DFT results

## 1T-PdSe₂, started as C2/m
r2SCAN+D3(BJ) results
atomic volume: 19.7 Å^3/atom
experiment: PdSe2 (Pbca): volume 21.20 Å³/atom (diffraction)

## ordered Cd₀.₄Zn₀.₆S₀.₆Te₀.₄ (space group No. 160)
MACE-MPA-0 (machine-learned potential) results
remark: without LO-TO splitting
top zone-centre optical mode: 273 1/cm

## Ti₆Ga₂O (space group No. 225)
r²SCAN results
atomic volume: 14.8 Å^3/atom

## ordered In₀.₂Ga₀.₂Al₀.₆Sb (space group No. 8), +0.8% biaxial strain in the (001) plane
r²SCAN results
unit-cell parameter a: 23.12 angstrom
unit-cell parameter b: 4.452 angstrom
lattice constant c: 6.203 angstrom
ρ_calc: 4.726 g/cm3
mean NN distance: 2.691 angstrom
minimum first-shell coordination distance d_min of In: 2.805 angstrom

## C₁₀H₂Cl₂O₂S₂ (space group No. 14)
r2SCAN+D4 results
theoretical band-gap energy: 0.88 eV

## Al₂NP (space group No. 8)
r²SCAN results
remark: doubtful: the result may have an error that comes from the set-up or the analysis
mean distance between the Al site and its first-shell neighbors: 2.015 angstrom

## Ta₄PdCu (space group No. 123)
PBEsol results
remark: doubtful
mean density of states in a window of roughly ±0.2 eV centred on E_F: 0.988 states/eV per atom

## C₃Te₈ (space group No. 2), at 1 GPa
HSE06+D3 results
theoretical lowest direct bandgap: 0.926 eV

## Al₂MoO₆ (space group No. 162)
PET-OMat-S+D3(BJ) (machine-learned potential) results
remark: without LO-TO splitting
top zone-centre optical mode: 810 1/cm

## Ru₄IrCo (space group No. 156), -2.4% uniaxial strain along [11-20], other dimensions held
PBEsol results
mean density of states in a window of roughly ±0.2 eV centred on E_F: 0.867 states/eV per atom
near-E_F spin polarization: -3.55 %
maximum site-projected spin moment: 1.195 μB
energy relative to the unstrained structure: 15.75 meV per atom
longitudinal stress in uniaxial tension (+) or compression (−): -16.47 GPa

## BeLi2SiTe4 (space group I-42m)
HSE06 results
theoretical lowest direct bandgap: 1.556 eV

## La4CuO7 (space group C2/m), at 10 GPa
vdW-DF3-opt2 results
mean density of states in a window of roughly ±0.4 eV centred on E_F: 0.059 states/eV per atom

## Ca₂Ni₃Ga (space group No. 166)
PBEsol results
mean density of states in a window of roughly ±0.2 eV centred on E_F: 0.520 states/eV per atom
Voigt–Reuss–Hill shear modulus: 40.33 GPa
Hill-averaged Young's modulus: 105.8 GPa
elastic stiffness coefficient c11: 165.2 GPa
elastic stiffness coefficient c12: 51.92 GPa
elastic stiffness coefficient c13: 61.44 GPa

## Mn₃Co₄Pt (space group No. 115)
PET-OMat-S (machine-learned potential) results
formation energy per atom: -0.01 eV per atom

## ordered NbVRuAl₀.₇₅Ga₀.₂₅ (space group No. 215), on the lattice of Nb4Mn4Ru4Al3Ga
revTPSS results
net spin moment: 0.72 μB/atom

## NbWGe₂Si₂ (space group No. 12)
PET-OMAD-S (machine-learned potential) results
remark: without LO-TO splitting
top zone-centre optical mode: 344 1/cm